Calculated properties

When CuHgTlTe3 in Cm is calculated with PET-OMAD-S (machine-learned potential), the volume per atom is 32.0 Å3/atom.

When Ti2PdAgAl2 in P-6m2 is calculated with GGA-PBEsol, the volume per atom is 15.5 Å3/atom.

When SrPtP2 in P2/m (on the lattice of SrPtAs2) is calculated with HISS (remark: without LO-TO splitting), the highest Γ-point phonon frequency is 374 1/cm.

When Sr2AgAl in Fm-3m (with the lattice vectors of Sr2AgZn) is calculated with r2SCAN-L, the electronic density of states near the Fermi level (within about 0.2 eV) is 0.831 states/eV per atom and the mean magnitude of the group velocity on the Fermi surface is 4.354 10⁵ m/s.

When AgCu2 in P6_3/mmc is calculated with optB88-vdW, the electronic density of states near the Fermi level (within about 0.2 eV) is 0.289 states/eV per atom.

We ran LAK on rocksalt zirconium nitride in Fm-3m and found that its volume per atom is 12.4 Å3/atom. When it is measured, the volume is 11.99 Å³/atom (diffraction).

When In5As2Sb3 in Imm2 (-4.5% (001) biaxial strain) is calculated with GGA-PBEsol, the volume per atom is 30.5 Å3/atom.

When Cs2SrPbBi2 in P-4m2 is calculated with HSE, the B0 is 15 GPa.

We ran AM05 on ScMo5 in C2/m (P = 3 GPa) and found that its electronic density of states near the Fermi level (within about 0.2 eV) is 0.684 states/eV per atom.

We ran PET-OMAD-S (machine-learned potential) on Y2ZnGa3 in P3m1 and found that its Hill shear modulus is 48.09 GPa, its polycrystalline Young's modulus (Hill) is 118.5 GPa, its C11 is 154.2 GPa, its C12 is 41.15 GPa, its C13 is 56.07 GPa and its C33 is 78.13 GPa.

We ran GGA-PBEsol on SnMg3O4 in P-4m2 and found that its volume per atom is 13.5 Å3/atom.

We ran HSE on SrMoF6 in P312 (+1.6% biaxial strain in the (11-20) plane) (remark: doubtful: the cells may differ in a second way, such as a distortion that only some of them made, so their differences needn't come from the stated change; without LO-TO splitting) and found that its highest Γ-point phonon frequency is 620 1/cm.

We ran HSE on 3C-silicon carbide in F-43m and found that its calculated energy band gap is 2.25 eV. Experiment gives it a band gap of 2.2 eV (3C, bulk).

When Sc3Sb2Se in Immm (uniaxially strained by -3.6% along [100], zero transverse strain) is calculated with PET-OMAD-S (machine-learned potential) (remark: without LO-TO splitting), the highest Γ-point phonon frequency is 270 1/cm.

We ran LDA on YZrCu2Al2 in P-6m2 (with the lattice vectors of YZrCu2Ga2) and found that its calculated energy band gap is 0.00 eV.

When Hf2SnS2Se4 in P3m1 is calculated with r2SCAN+D3(BJ), the volume per atom is 24.5 Å3/atom.

We ran MS-B86bl on BaIr2Ni in R-3m and found that its volume per atom is 22.9 Å3/atom.

We ran r2SCAN+D3(BJ) on BiInO2S in P4mm (remark: without LO-TO splitting) and found that its highest Γ-point phonon frequency is 541 1/cm.

We ran mBEEF on CoNi5 in P4/mmm and found that its total magnetic moment per atom is 0.93 μB per atom.

We ran mBEEF on YBiO4 in C2/c and found that its directionally averaged hole effective mass (harmonic mean) is 3.502 m_0.

When Ga5PAs3Sb in Imm2 is calculated with LDA (remark: without LO-TO splitting), the highest Γ-point phonon frequency is 349 1/cm.

When Al2HfZn3 in P4/mmm is calculated with MS1, the volume per atom is 15.9 Å3/atom.

We ran LDA on MgLuPt2Al2 in P-3m1 (with the lattice vectors of MgLaPt2Al2) and found that its electronic density of states near the Fermi level (within about 0.2 eV) is 0.491 states/eV per atom.

We ran LAK on Sr3SSe2 in P-3m1 and found that its E_form is -2.36 eV per atom.

When Al2BP2As in P3m1 (-1.5% (10-10) biaxial strain) is calculated with GW (G₀W₀@r2SCAN), the calculated direct band gap is 2.176 eV.

When magnesium germanium nitride (MgGeN2) in R-3m (-3% (10-10) biaxial strain) is calculated with GGA-PBEsol, the volume per atom is 9.0 Å3/atom.

We ran B1WC on CaAgAsO4 in I-4 and found that its volume per atom is 17.6 Å3/atom.

When SrCa4O5 in C2/m is calculated with r²SCAN, the d_min(Ca–first shell) is 2.352 Å and the first-shell Ca bond distance (max.) is 2.481 Å.

We ran GGA-PBEsol on Mg3Hg3Se4Te2 in P3m1 and found that its E_form is -0.63 eV per atom.

We ran MVS on Ba3Hf2O7 in I4/mmm (-1.5% (100) biaxial strain) and found that its calculated energy band gap is 4.42 eV.

When CaCuSi3 in I4mm is calculated with HSE, the electronic density of states near the Fermi level (within about 0.2 eV) is 0.174 states/eV per atom.

We ran PET-MAD-S 1.6+D3(BJ) (machine-learned potential) on HfZrS2Se2 in Cm (+3% strain applied along the [010] axis) and found that its volume per atom is 24.3 Å3/atom.